Computed values

| Crystal | Space group | System | Theory | Remark | Theoretical band-gap energy [eV] | expt. |
|---|---|---|---|---|---|---|
| Ga3InS4 | P3m1, No. 156 | - | PBE+D3(BJ) | - | 1.17 | - |
| In2Ca2O5 | Ima2, No. 46 | biaxially strained by -1% in the (001) plane | HSE06@PBE | - | 2.32 | - |
| MoWTe4 | P21/m, No. 11 | biaxially strained by +2.4% in the (001) plane | r2SCAN meta-GGA | - | 0.00 | - |
| Al3B3N4Sb2 | P3m1, No. 156 | - | revTPSS | - | 0.00 | - |
| AlInO3 | R32, No. 155 | biaxially strained by -2.25% in the (11-20) plane | HSE06@PBE | - | 4.00 | - |
| bismuth(III) oxide | Fd-3m, No. 227 | (111) in-plane biaxial strain of +1%, no out-of-plane cell relaxation | DFT-LDA | - | 2.25 | unstrained Bi2O3 (monoclinic alpha (JCPDS 71-2274), P21/c): band gap = 2.79 eV (powder, UV-vis diffuse reflectance) |
| AlSnCuAs2 | Pmmm, No. 47 | - | DFT (PBE) | - | 0.00 | - |
| Sn3SSe5 | P3m1, No. 156 | under uniaxial strain of -4.5% in the [0001] direction | DFT-LDA | doubtful: the gap is so narrow that the bands may be crossed or inverted | 0.05 | unstrained Sn3SSe5 (alloy, P-3m1): optical gap = 1.41 eV (300 K, piezoreflectance) |
| KCsClI | R3m, No. 160 | under +3.38% shear between [1-100] and [0001] | HSE06@PBE | - | 4.70 | - |
| MnSi2 | I4/mmm | - | revPBE | - | 0.00 | - |
| BAl3C3 | P63/mmc | - | DFT (PBEsol) | - | 0.00 | - |
| PtSnS4 | P2/m, No. 10 | biaxially strained by +1% in the (100) plane | HSE06@PBE | - | 1.14 | - |
| fct PtCo | - | pressure: 6 GPa | r2SCAN meta-GGA | - | 0.00 | PtCo (phase not stated) at ambient pressure: band gap = 0 eV (metallic, no gap) |
| Ga2InSb3 | Cm, No. 8 | - | DFT (PBE) | - | 0.00 | - |
| Sn4S5Se3 | Cm, No. 8 | under uniaxial strain of +1.6% in the [100] direction | HSE06@PBE | - | 1.18 | unstrained SnS1.25Se0.75 (alloy, P-3m1): optical gap = 1.71 eV (300 K, piezoreflectance) |
| LaYPt4Si4 | Cmmm | - | SCAN | - | 0.00 | - |
| CuAgO | Cmme, No. 67 | - | GW (G0W0 from LDA) | doubtful: the step to a band edge, which was taken from another method's bands, may not hold here | 0.92 | - |
| SnSi5C6 | P3m1 | - | GLLB-SC | - | 1.69 | - |
| AlInN2 | R-3m | - | HSE06 hybrid DFT | - | 3.13 | Al0.5In0.5N (alloy, wurtzite, P63mc): optical gap = 2.56 eV (film, sputtered on sapphire, degenerate n-type 10^20-10^21 cm-3, Burstein-Moss shifted) |
| Mg5S3Se2 | R3m, No. 160 | - | DFT (PBEsol) | - | 2.64 | - |
| CdZnS2 | I-42d | - | HSE06@PBE | - | 2.40 | - |
| Si3Ge3N8 | C2, No. 5 | - | HSE06@PBE | - | 4.52 | - |
| Hf2CaBaO6 | Pmm2, No. 25 | - | HSE06@PBE | - | 5.60 | - |
| W3VCN3 | P3m1, No. 156 | under +0.75% shear between [11-20] and [1-100] | DFT (PBEsol) | - | 0.00 | - |
| MoTiW2Se8 | Pmm2, No. 25 | biaxially strained by +1% in the (010) plane | DFT (PBE) | - | 0.00 | - |
| MgZnHf2O6 | R3 | - | r2SCAN+rVV10 | - | 5.12 | - |
| SnAu3Pd | P3m1, No. 156 | biaxially strained by -2.25% in the (0001) plane | DFT (PBE) | - | 0.00 | - |
| TiSiO4 | C2 | +1.5% uniaxial strain along [001] | HSEsol | - | 5.37 | - |
| In2ClI | Amm2, No. 38 | under uniaxial strain of -0.75% in the [010] direction | HSE06@PBE | - | 1.42 | - |
| SnMg2GeO6 | R3, No. 146 | - | B3LYP+D3(BJ) | - | 4.97 | - |
| TaLaSn2O6 | Pmm2, No. 25 | - | HSE06 hybrid DFT | - | 1.88 | - |
| Al7InN8 | Cmmm, No. 65 | - | DFT-LDA | - | 3.56 | - |